First-principles data

| crystal | space group | system | theory | remark | result | experiment |
|---|---|---|---|---|---|---|
| orthorhombic AuAgGa4 | Pmn21, orthorhombic | - | PBE+D4 | doubtful: the average over energy may be far from the value at the Fermi level itself, and can even change the other way | near-Fermi-level density of states (DOS, window half-width ≈ 0.4 eV) 0.328 states/eV per atom | - |
| monoclinic MgCd3S2Se2 | Cm, monoclinic | -1% equibiaxial strain in (001) | DFT (PBEsol) | - | longest S bond length in the first coordination shell 2.560 angstrom; lattice strain Δd/d0 of the (001) planes 1.280 % | - |
| orthorhombic NbZrP | Pnma, orthorhombic | - | DFT (PBEsol) | - | near-Fermi-level density of states (DOS, window half-width ≈ 0.4 eV) 0.592 states/eV per atom | - |
| orthorhombic Au2AgSn | Amm2, orthorhombic | - | DFT (r2SCAN) | - | unit-cell parameter a 4.683 angstrom; density 13.49 g/cc; ⟨dNN⟩ 2.879 angstrom | - |
| hexagonal Ti2PBr | P-6m2, hexagonal | +1% equibiaxial strain in (0001) | DFT (LDA) | - | near-Fermi-level density of states (DOS, window half-width ≈ 0.2 eV) 0.718 states/eV per atom; average vF 2.064 10⁵ m/s | - |
| cubic AuO2 | Fd-3m, cubic | - | rVV10 | - | lowest optical phonon frequency at Γ (imaginary shown as negative) -340.6 cm^-1 | - |
| InGa3Al2N6 | Cm | -3% biaxial strain in the (010) plane | PET-OMat-S (machine-learned potential) | - | E_strained − E_unstrained 23.41 meV per atom; average in-plane stress (tensile positive) -10.37 GPa | - |
| rhombohedral Eu2Cu12Zn3Ga2 | R-3m, rhombohedral | - | PBE+U | - | ΔEf -0.09 eV per atom | - |
| TiPtPd2Si4 | Pm | - | DFT (PBEsol) | - | atomic volume 14.9 A^3/atom | - |
| hexagonal MoSSe | P63mc, hexagonal | - | PET-MAD-S 1.6+D3(BJ) (machine-learned potential) | - | total energy with respect to the P3m1-ordered phase -2.546 meV per atom | - |
| rhombohedral CsCd4P3 | R-3m, rhombohedral | - | PET-OMat-S (machine-learned potential) | - | Hill shear modulus 20.63 GPa; isotropic Young's modulus in the Voigt–Reuss–Hill (VRH) scheme 51.97 GPa; elastic stiffness constant C11 76.85 GPa; elastic stiffness constant C12 28.33 GPa; elastic stiffness constant C13 18.77 GPa; elastic stiffness constant C33 49.23 GPa | - |
| hexagonal TiMoGe2 | P-6m2, hexagonal | +2.4% equibiaxial strain in (0001) | optB88-vdW | - | near-Fermi-level density of states (DOS, window half-width ≈ 0.2 eV) 0.768 states/eV per atom; average vF 3.209 10⁵ m/s; E_strained − E_unstrained 5.839 meV per atom; average in-plane stress (tensile positive) 2.213 GPa | - |
| Ba2HfPbO6 | P4/mmm | - | DFT (PBEsol) | doubtful | harmonic average of the effective mass of holes over crystal directions 0.687 m0 | - |
| orthorhombic In2GaTe2Se | Immm, orthorhombic | 2 GPa | DFT (PBEsol) | - | atomic volume 25.3 A^3/atom | - |
| Ruddlesden–Popper Sr3V2O7 | I4/mmm, tetragonal | -1% strain applied along the [001] axis | PET-OMAD-S (machine-learned potential) | - | atomic volume 12.0 A^3/atom | - |
| fluorite-type BaF2 | - | - | revTPSS | without LO-TO splitting | top zone-centre optical mode 243 cm^-1 | highest zone-centre phonon 240.9 cm⁻¹ (fluorite, single crystal, 300 K, Raman spectroscopy) |